compound; space group; case; method; remark; calculated minimum direct band gap [eV]; experiment
MgTe; F-43m; -; GW (G0W0 from PBEsol); -; 3.505; band gap = 3.5 eV (quoted in the Experimental column of Table 1)
spinel Sn3N4; Fd-3m; -; r2SCAN+D3(BJ); -; 0.903; band gap = 1.6 eV (γ, spinel, direct, approximate)
tetragonal BNO4; I-4; -; DFT (PBEsol); -; 6.473; -
Tl2Al2SSe3; P3m1; -2.4% uniaxial strain along [1-100]; DFT (PBE); -; 0.610; -
trigonal tin hafnium germanide (Sn4HfGe3); P3m1; -; HSE03; -; 0.412; -
monoclinic yttrium tantalum oxide (YTaO4); P21; -; HSE06 hybrid DFT; -; 4.909; YTaO4 (C2/c): band gap = 5.0 eV (transmittance)
trigonal magnesium zinc oxide (Mg2ZnO3); P3m1; P3m1 order with 17% unlike pairs; HSE06 hybrid DFT; -; 3.506; -
LaScAl2O6; P4/mmm; at 10 GPa; MS2; -; 2.948; -
orthorhombic molybdenum oxide (MoO3); Cmcm; -; rev-vdW-DF2; doubtful: the gap is so narrow that the bands may be crossed or inverted; 0.899; MoO3 (orthorhombic alpha-MoO3, Pnma): smallest direct gap = 3.2 eV (nanostructure, diffuse reflectance spectroscopy)
tetragonal barium lead hafnium oxide (BaPbHf2O6); I4mm; -; DFT-LDA; -; 3.737; -
orthorhombic ZnGePAs; I212121; +1% uniaxial strain along [010]; rev-vdW-DF2; -; 0.351; -
monoclinic ordered Ga0.75Al0.25As; Pm; -2% biaxial strain in the (001) plane; BLYP+D3; -; 0.761; Ga0.75Al0.25As (alloy, F-43m): band gap = 1.81 eV (film, 300 K, direct, reflectivity)
Sr2ZrHfO6; P4/mmm; -; HSE06@PBE; -; 5.678; -
tetragonal yttrium scandium aluminum nitride (YSc2Al2N5); I4mm; -; DFT-LDA; -; 0.262; -
trigonal ordered Sn0.25Si0.75O2; P3; +3% biaxial strain in the (0001) plane; HSE06@PBE; -; 5.238; -
4H-SiC; P63mc; -1% biaxial strain in the (11-20) plane; DFT (PBEsol); -; 3.236; unstrained SiC (3C, F-43m): smallest direct gap = 6.0 eV (298 K)